DFT results

Mg8Cu5AuGe2 in C2/m, P = 4 GPa
functional: BEEF-vdW
density of states within about 0.4 eV of the Fermi level: 0.282 states/eV per atom

C10O10Mn2 in C2/c
functional: rVV10
volume: 15 Å³/atom
expt.: volume = 15.31 Å³/atom (120 K, diffraction)

CrFe2Ni5 in I4/mmm, ε_biax = -3% in the (001) plane, all other strains zero
functional: DFT-PBEsol
remark: doubtful
mean distance to the nearest neighbour: 2.389 Å
shortest distance from Fe to its first shell of neighbours: 2.389 Å
longest distance from Fe to its first shell of neighbours: 2.448 Å

SrTiP2O8 in P-3m1
functional: MACE-MPA-0+D3(BJ) (machine-learned potential)
volume: 13 Å³/atom
expt.: SrTiP2O8 (C2/c): volume = 12.90 Å³/atom (293 K, diffraction)

C3S8 in P-1, at 1.5 GPa
functional: rev-vdW-DF2
theoretical band gap: 1.2 eV

Ti6C3N2 in C2/m, -1% (010) biaxial strain
functional: vdW-DF
density of states within about 0.4 eV of the Fermi level: 0.364 states/eV per atom

Nb2Rh2GaBi in I-42d
functional: MACE-MPA-0 (machine-learned potential)
bulk modulus: 151 GPa

BaSrY2O5 in P-1, P-1 order with 100% unlike pairs
functional: DFT-r2SCAN
volume: 17 Å³/atom

MoPbO2 in P3m1
functional: PBEsol+DMFT
largest lasting moment of a d shell in the paramagnet: 0.381 μB
largest instantaneous moment of a d shell: 1.757 μB
mass enhancement of the quasiparticles: 1.353

AuCu3 in P4/nmm
functional: DFT-r2SCAN
volume: 13 Å³/atom
expt.: AuCu3 (Pm-3m): volume = 13.08 Å³/atom (diffraction)

RuMo2SiN2 in P4mm
functional: DFT-PBEsol
energy of formation: -0.3 eV/atom

Cd2Pb3Sn3S8 in Pmm2, +0.5% uniaxial strain along [100]
functional: SOGGA
energy relative to the unstrained cell: 0.100 meV/atom
uniaxial stress, positive in tension: 0.313 GPa

Ba2Mg4CoPt in Amm2, Amm2 order with 44% unlike pairs
functional: MACE-MPA-0 (machine-learned potential)
volume: 27 Å³/atom

Y2NiGe3 in P6/mmm
functional: DFT-PBEsol
volume: 19 Å³/atom

hcp Ru in P63/mmc, -0.8% biaxial strain in the (0001) plane
functional: CHGNet 0.3.0 (machine-learned potential)
lowest optical phonon at the zone centre (negative if imaginary): 56.14 cm⁻¹

ZrTi4Ir in C2/m, +2.25% (001) biaxial strain
functional: DFT-PBEsol
volume: 17 Å³/atom

Cd2As2O7 in P-1
functional: rSCAN
volume: 14 Å³/atom
expt.: Cd2As2O7 (C2/m): volume = 13.55 Å³/atom (293 K, diffraction)

AmOBr in P4/nmm
functional: MS-B86bl
net moment: 2.0 μB/atom

chalcopyrite CuAlSe2, -0.5% uniaxial strain parallel to [001]
functional: DFT-PBEsol
hole mass (harmonic mean over directions): 0.319 m_e
energy relative to the unstrained cell: 0.091 meV/atom
uniaxial stress, positive in tension: -0.246 GPa

NaBaCdBi in P4/nmm
functional: DFT-r2SCAN
remark: without LO-TO splitting
top optical phonon: 130 cm-1

MoNi7 in P-6m2
functional: EAM (force field)
elastic constant C44: 42.07 GPa
Poisson's ratio (Hill average): 0.368
longitudinal speed of sound in a polycrystal: 4.791 km/s
transverse speed of sound in a polycrystal: 2.188 km/s
elastic Debye temperature: 325.1 K

ScAg2O4 in I41/a, +1% biaxial strain in the (001) plane
functional: DFT-r2SCAN
energy relative to the unstrained cell: 1.725 meV/atom
mean in-plane stress, positive in tension: 2.667 GPa

TiCo2NiSi5 in P3m1, +1.6% uniaxial strain parallel to [11-20]
functional: GFN1-xTB (tight binding)
volume: 14 Å³/atom

RhSn2 in Fm-3m
functional: HSE12s
bulk modulus: 119 GPa